compound & symmetry & system & expt. & functional & remark & result \\
\hline
monoclinic Ga2SSeTe & Cm & substitutional chlorine impurity at the sulfur site (Cl_S), substituted fraction x = 1/6 & - & vdW-DF2 & - & substitution energy 0.17 eV \\
Sn2CdHgSe4 & Pm & - & - & rev-vdW-DF2 & doubtful: two programs disagree under rev-vdW-DF2 & volume 30.5 Å³ per atom \\
tetragonal AlSb & P4_2/mnm & neutral interstitial helium (He_i), supercell size: 32 atoms & undoped AlSb (F-43m): band gap 1.6 eV (300 K) & hybrid DFT (HSE06) & - & calculated largest gap near E_F 1.294 eV; calculated electronic gap between occupied and empty levels 1.294 eV \\
LuScCu2O2Se2 & P4mm & Hf substituting for Lu, 1 in 4 & - & optB88-vdW & - & calculated largest gap near E_F 1.220 eV; calculated electronic gap between occupied and empty levels 0.000 eV \\
monoclinic Cl6HgPt & C2/m & two-dimensional crystal, 2 layers thick & - & rVV10 & - & cleaving energy 0.33 J/m^2 \\
orthorhombic SrZn & Pnma & neutral interstitial carbon (C_i), supercell size: 32 atoms & - & hybrid DFT (HSE06) & - & N(E) within ~0.4 eV of E_F 0.648 states/eV per atom \\
(11-20)-oriented hexagonal perovskite Cl3CoRb surface & P6_3/mmc & 13.8 Å thick film & - & r2SCAN+rVV10 & - & largest on-site spin moment 2.637 μ_B \\
SrZn3 & Pmmn & - & - & hybrid DFT (HSE06) & - & N(E) within ~0.4 eV of E_F 0.393 states/eV per atom \\
tetragonal AgCu2I4 & P-42m & neutral iodine interstitial (I_i), vs. pure elements, 28 atoms/cell & - & r2SCAN-L & doubtful: it includes the strain energy of another functional's geometry & formation energy 0.92 eV \\
Fe4Ge2Y & - & (100)-cut slab, around 7 Å in thickness & - & AM05 & - & magnetization M 0.67 μB/atom \\
monoclinic GaIn3S2Se2 & Cm & neutral vacancy on the indium sublattice (V_In) (next to 1 In, 2 S and 1 Se), supercell size: 24 atoms & - & r2SCAN+D3(BJ) & - & mean radial displacement of the defect's first coordination shell (positive outward) -0.006 Å; maximum host-atom displacement 0.793 Å \\
Pd5Ag & Cmmm & (010) surface, 11.7 Å film & - & hybrid DFT (HSE06) & - & vacuum work function 5.06 eV \\
RuSn2 & I4/mcm & Ca substituting for Sn, 1 in 16 & - & hybrid DFT (HSE06) & doubtful: it includes the strain energy of another functional's geometry & substitution energy -0.35 eV \\
PtSnSe & Pca21 & - & - & HSEsol+SOC & - & calculated electronic band gap 0.64 eV \\
triclinic C3Hf3N2Zr2 & P1 & neutral hafnium on the zirconium site (Hf_Zr) (site 1 of 2), vs. pure elements, 30 atoms/cell & - & hybrid DFT (HSE06) & doubtful: it includes the strain energy of another functional's geometry & formation energy -0.01 eV \\
(100)-oriented orthorhombic Nb2Ru5Ta surface & Pbam & 13.5 Å thick film & - & HISS & - & N(E) within ~0.2 eV of E_F 0.265 states/eV per atom \\
rhombohedral Br3InTl & R3 & substitutional gallium impurity at the thallium site (Ga_Tl) (site 1 of 2), substituted fraction x = 1/6 & - & PET-OMAD-S (machine-learned potential) & - & substitution energy 0.79 eV \\
trigonal HfIr2Sc2 & P-3m1 & neutral interstitial boron (B_i), vs. pure elements, 45 atoms/cell & - & PET-OMAD-S (machine-learned potential) & - & formation energy 0.96 eV \\
(11-20)-oriented trigonal BaO6RhTe surface & P312 & 10.5 Å thick film & - & DFT (r2SCAN) & - & surface energy γ 1.01 J/m^2 \\
rhombohedral AuCu2Sn3 & R-3c & neutral vacancy on the copper sublattice (V_Cu), vs. pure elements, 24 atoms/cell & - & r2SCAN+SOC & doubtful: it includes the strain energy of another functional's geometry & formation energy 0.37 eV \\
tetragonal H5MgRb3 & I4/mcm & substitutional antimony impurity at the magnesium site (Sb_Mg), substituted fraction x = 1/4 & - & hybrid DFT (HSE06) & doubtful: it includes the strain energy of another functional's geometry & substitution energy 2.65 eV \\
Rb2AgBr3Cl & Amm2 & neutral Rb vacancy, 28-atom cell & - & AM05 & - & N(E) within ~0.4 eV of E_F 0.357 states/eV per atom \\
orthorhombic AsS & P2_12_12_1 & substitutional selenium impurity at the sulfur site (Se_S) (site 1 of 2), substituted fraction x = 1/16 & undoped AsS (P21/c): band gap 2.4 eV (single crystal, photoconductivity threshold) & r2SCAN+rVV10 & - & calculated largest gap near E_F 1.874 eV; calculated electronic gap between occupied and empty levels 1.874 eV \\
β-InSe & - & substitutional scandium impurity at the indium site (Sc_In), substituted fraction x = 1/16 & - & r2SCAN+D3(BJ) & - & cell parameter a 4.032 Å; c-axis lattice parameter 16.92 Å; ⟨d⟩ from the doped site to its 4 NNs 2.661 Å; atomic volume change ΔΩ/Ω_0 -0.105 % \\
Mg2Cd2SeTe3 & Pm & - & - & LAK & - & calculated electronic band gap 1.89 eV \\
alpha-SnO & P4/nmm & sheet, 2 layers & SnO (P4/nmm): optical gap 4.2 eV (nanostructure, 1 layer, electron energy-loss onset) & r2SCAN+D3(BJ) & - & calculated electronic band gap 1.23 eV \\
orthorhombic InSb2Zr & Amm2 & neutral interstitial hydrogen (H_i), vs. pure elements, 24 atoms/cell & - & MS-PBEl & doubtful: it includes the strain energy of another functional's geometry & formation energy 0.76 eV \\
tetragonal InNp2Pt2 & P4/mbm & substitutional hafnium impurity at the neptunium site (Hf_Np), substituted fraction x = 1/12 & - & DFT (LDA) & not the ground state & N(E) within ~0.4 eV of E_F 2.641 states/eV per atom; spin polarization P close to the Fermi level 74.42 %; total spin moment per cell 38.19 μ_B; largest on-site spin moment 3.410 μ_B \\
rhombohedral NiO3Sn & R-3 & - & - & hybrid DFT (HSE06) & - & calculated electronic band gap 3.23 eV \\
Ti3VTe6 & R-3 & neutral Ti vacancy (6-fold site), 30-atom cell & - & PBEsol+DMFT & - & largest screened d-shell local moment in the paramagnetic phase 2.735 μ_B; max. d-shell μ_inst 3.006 μ_B \\
cubic Ni2SnTi & Fm-3m & - & - & HSE12s+SOC & - & N(E) within ~0.2 eV of E_F 0.381 states/eV per atom; average Fermi velocity 4.909 10⁵ m/s \\
rhombohedral S2Te5Zn7 & R3m & neutral vacancy on the zinc sublattice (V_Zn) (site 3 of 7), supercell size: 42 atoms & - & BEEF-vdW & doubtful & calculated largest gap near E_F 0.271 eV \\